Simulation summary

bcc sodium (shear strain of +4.5% between the [110] and [001] directions) was studied in PBEsol, where its electron-phonon coupling constant λ equals 0.186 and its electronic mean free path ℓ at 300 K equals 38.22 nm. Measurements on unstrained Na (Im-3m) find an electron–phonon coupling constant of 0.16 (recommended thermodynamic lambda).

AlB2N2P (I-4m2) was studied in PBEsol, where its CBM effective mass equals 0.33 m_e.

fluorite-type PtAl2 (Fm-3m) (+4.5% biaxial strain in the (110) plane) was studied in r2SCAN, where its mean atomic volume equals 17.6 Å^3/atom. When unstrained PtAl2 (Fm-3m) is measured, the volume is 17.20 Å³/atom (diffraction).

Within PBE, trigonal Al2 Au1 Cu1 (No. 156) is found to have an average v_F of 8.513 10⁵ m/s.

Within PBEsol, L12 Pd3Pt (Pm-3m) is found to have a ρ_calc of 14.61 g/cm^3, a mean nearest-neighbour (NN) spacing of 2.744 angstrom, a unit cell dimension a of 3.881 angstrom, an average distance between Pd and its 12 nearest neighbours of 2.744 angstrom and an average distance between Pt and its 12 nearest neighbours of 2.744 angstrom.

Within PBE+D3(BJ), tetragonal Mg2 O3 Zn1 (No. 139) ((001)-plane biaxial strain: +1.5%) is found to have a harmonic average of the effective mass of holes over crystal directions of 0.887 m_e, a strain energy E_s of 3.666 meV/atom and a mean biaxial stress (tension positive) of 4.195 GPa.

cubic Laves phase ZrV₂ (constrained to the ZrMo₂ lattice) was studied in PBEsol, where its near-Fermi-level density of states (DOS, window half-width ≈ 0.2 eV) equals 2.475 states/eV per atom, its unscreened plasma energy averaged over polarisation directions equals 3.592 eV and its direction-averaged resistivity scaling figure of merit (ρ_0λ) equals 7.802 10⁻¹⁶ Ω m².

YGa2 (P6/mmm) was studied in r2SCAN+SOC, where its near-Fermi-level density of states (DOS, window half-width ≈ 0.2 eV) equals 0.355 states/eV per atom and its average v_F equals 6.871 10⁵ m/s.

Within MEAM (force field), hcp metallic lithium (+1.5% strain applied along the [0001] axis) is found to have a strain energy E_s of 0.353 meV/atom and a longitudinal stress in uniaxial tension (+) or compression (−) of 0.357 GPa.

tetragonal ordered Ti₀.₂₅Zr₀.₇₅N (No. 139) was studied in MACE-MPA-0 (machine-learned potential), where its mean atomic volume equals 11.7 Å^3/atom.

tetragonal Al1 Ru1 Ta1 Ti1 (No. 99) was studied in PBEsol, where its direction-averaged resistivity scaling figure of merit (ρ_0λ) equals 9.016 10⁻¹⁶ Ω m², its basal-plane resistivity scaling figure of merit (ρ_0λ) equals 7.037 10⁻¹⁶ Ω m², its bulk resistivity × MFP, c direction equals 20.62 10⁻¹⁶ Ω m², its ν_VRH equals 0.320, its longitudinal sound speed in the polycrystalline material equals 5.102 km s⁻¹ and its polycrystalline shear wave velocity equals 2.628 km s⁻¹.

Within LDA, rocksalt potassium bromide (remark: without LO-TO splitting) is found to have a top zone-centre optical mode of 130 cm-1. In the lab, KBr (Fm-3m) shows a highest zone-centre phonon of 115 cm⁻¹ (film, far-infrared transmission).

InAl2Sb2As (I-4m2) was studied in PET-OMat-S (machine-learned potential), where its C44 equals 33.70 GPa, its ν_VRH equals 0.276, its empirically predicted hardness H_V equals 3.900 GPa, its longitudinal sound speed in the polycrystalline material equals 4.291 km s⁻¹, its polycrystalline shear wave velocity equals 2.385 km s⁻¹ and its Debye temperature from elastic constants equals 255.4 K.

Within r2SCAN, cubic potassium bismuthide (at 1 gigapascals) is found to have a CBM effective mass of 0.12 m_e.

Within PBEsol, Al4AsSb3 (P-4m2) is found to have a harmonic average of the effective mass of holes over crystal directions of 0.181 m_e, a G_VRH of 30.64 GPa, a VRH Young's modulus of 78.07 GPa, a C11 of 104.7 GPa and a C12 of 25.27 GPa.

zincblende zinc(II) sulfide (No. 216) (at 10 gigapascals) was studied in revPBE+D3(BJ), where its theoretical bandgap energy equals 2.74 eV. When ZnS (sphalerite, F-43m) at ambient pressure is measured, the band gap is 3.54 eV (298 K).

Al2PAs (P-4m2) was studied in PBEsol (remark: without LO-TO splitting), where its top zone-centre optical mode equals 437 cm-1.

B2 cobalt aluminide was studied in PBEsol, where its ρ_calc equals 6.346 g/cm^3, its mean nearest-neighbour (NN) spacing equals 2.444 angstrom, its unit cell dimension a equals 2.822 angstrom and its mean Co-site bond distance (CN = 12) equals 2.570 angstrom. Experiment gives CoAl (Pm-3m) a density of 6.04 g/cm³ (given as specific gravity) and a = 2.854 Å (β).

Within r2SCAN, tetragonal ordered Hf₀.₅Zr₀.₅N (No. 129) is found to have a formation energy per atom of -1.91 eV atom⁻¹.

cubic diamond (carbon) (-0.8% strain applied along the [001] axis) was studied in PBE, where its mean atomic volume equals 5.7 Å^3/atom. When unstrained C (Fd-3m) is measured, the volume is 5.67 Å³/atom (323 K, diffraction).

Within PBE, CuRh3 (Pm-3m) is found to have a polycrystalline shear wave velocity of 2.860 km s⁻¹ and a Debye temperature from elastic constants of 397.4 K.

Within r2SCAN, fcc metallic rhodium (at 5 gigapascals) is found to have a near-Fermi-level density of states (DOS, window half-width ≈ 0.2 eV) of 1.215 states/eV per atom and an average v_F of 6.465 10⁵ m/s.

Within GFN1-xTB (tight binding), anatase (titania) (+2% biaxial strain in (001), no Poisson relaxation) (remark: doubtful) is found to have a harmonic average of the effective mass of holes over crystal directions of 1.229 m_e. In experiments on unstrained TiO2 (anatase, I41/amd), the hole mass is 0.8 m_e.

Within PBEsol, C15 CaAl2 (Fd-3m) is found to have a near-Fermi-level density of states (DOS, window half-width ≈ 0.2 eV) of 0.469 states/eV per atom, a G_VRH of 45.00 GPa, a VRH Young's modulus of 107.7 GPa, a C11 of 118.0 GPa, a C12 of 29.85 GPa and a C44 of 45.62 GPa. In the lab, it shows a Young's modulus of 85.5 GPa (nanoindentation) and a C11 of 97 GPa.

ZrIn3N4 (Pm-3m) was studied in PET-OMAD-S (machine-learned potential), where its polycrystalline shear wave velocity equals 3.360 km s⁻¹ and its Debye temperature from elastic constants equals 478.7 K.

cubic Cl3 Cs1 Zn1 (No. 221) was studied in PBEsol, where its formation energy per atom equals -1.50 eV atom⁻¹.

Within r2SCAN, Ti2HfC2N (I4mm) (remark: without LO-TO splitting) is found to have a top zone-centre optical mode of 692 cm-1.

Ti2TaAl5 (P4/mmm) was studied in r2SCAN, where its C33 equals 229.4 GPa, its C44 equals 106.7 GPa, its ν_VRH equals 0.220, its longitudinal sound speed in the polycrystalline material equals 6.727 km s⁻¹, its polycrystalline shear wave velocity equals 4.032 km s⁻¹ and its Debye temperature from elastic constants equals 527.9 K.

Within optB88-vdW, cubic Al1 Li2 Pt1 (No. 216) is found to have a near-Fermi-level density of states (DOS, window half-width ≈ 0.2 eV) of 0.342 states/eV per atom and an average v_F of 8.624 10⁵ m/s.

Within SCAN, trigonal As3 Ga1 In2 (No. 164) is found to have a theoretical bandgap energy of 0.00 eV.

rock-salt PbSe (Fm-3m) was studied in r2SCAN, where its formation energy per atom equals -0.68 eV atom⁻¹. Measurements on it find a formation enthalpy of -102.9 kJ/mol (298 K).

Within Tersoff (force field), wurtzite gallium(III) nitride (No. 186) is found to have a mean atomic volume of 11.4 Å^3/atom. Experiment gives GaN (P63mc) a volume of 11.52 Å³/atom (diffraction).